Simulation summary

1. RbSr2Mo2O8(OH)·H2O [No. 8]: r²SCAN density 3.55 g/cc, E_hull (compound itself excluded from the hull) 43 meV/atom, energy of cohesion 5.07 eV atom⁻¹
2. MoN6Zr5(10-1) surface [No. 12]: r²SCAN (remark: on (10−1), with the saddle 0.71 eV below the gas) DFT-r2SCAN reaction barrier for H2O dissociation starting from the free molecule and clean surface 0.00 eV
3. OsRe4Ta4Ti [No. 166]: r²SCAN theoretical bandgap 0.0 eV
4. HfNbSi(112) surface [No. 139]: r²SCAN surface energy 2.1 J/m2
5. C8N30Si8Zr29 [No. 164]: r²SCAN B0 250 GPa
6. Co2CuGeHfInSnTa2 [No. 156]: r²SCAN average volume per atom 17 Å3/atom
7. As2Rb3Sc [No. 72]: r²SCAN average volume per atom 37 Å3/atom
8. Al2GeTe2 [No. 11], neutral Te monovacancy: r²SCAN+rVV10 change in total cell magnetization due to one vacancy 0.00 μ_B
9. NbMo6Se8 [P1]: GGA-PBEsol ΔHf -0.5 eV atom⁻¹
10. Se3Y2 [No. 164]: r²SCAN+rVV10 density 4.82 g/cc, E_hull (compound itself excluded from the hull) 83 meV/atom, energy of cohesion 5.46 eV atom⁻¹; vs experiment: Se3Y2 (Fddd): density = 5.13 g/cm³
11. BiS2 [No. 36]: vdW-DF-cx density 6.37 g/cc, E_hull (compound itself excluded from the hull) 9 meV/atom
12. C8CsP4Se8Ta16 [No. 187]: r²SCAN density 9.49 g/cc
13. BeGa2O4 [Fd-3m]: r²SCAN clamped-ion permittivity ε∞ computed with the r2SCAN functional 3.57
14. Co2F9I5IrP3 [No. 5]: r²SCAN ΔHf -1.7 eV atom⁻¹
15. Cs6Cu3MnS8Se4Ta2 [No. 70]: r²SCAN density 4.30 g/cc, E_hull (compound itself excluded from the hull) 17 meV/atom, energy of cohesion 4.04 eV atom⁻¹
16. As12Ga23P11Si2(11-20) surface [No. 156]: r²SCAN surface energy 0.8 J/m2
17. MgSO4 [C2/m]: r²SCAN+rVV10 B0 104 GPa; vs experiment: MgSO4 (Cmcm): bulk modulus = 64.11 GPa (neutron powder diffraction to 6.4 GPa at room temperature)
18. Ge2Mn6Rb [No. 123]: r²SCAN ΔHf -0.1 eV atom⁻¹
19. Ca3FeScSi3O12 [Ia-3]: r²SCAN+U net magnetic moment μ 0.0 μB/atom
20. K2P3 [Fmmm]: r²SCAN+rVV10 average volume per atom 28 Å3/atom
21. BeMgP4Si2 [No. 82]: HSE ΔHf -0.4 eV atom⁻¹
22. La4SSi2Te [No. 166]: r²SCAN+rVV10 B0 61 GPa
23. Hf2Te7 [P21/m]: r²SCAN+D4 B0 19 GPa
24. LiOs4Ta3(10-10) surface [No. 166]: r²SCAN surface energy 3.3 J/m2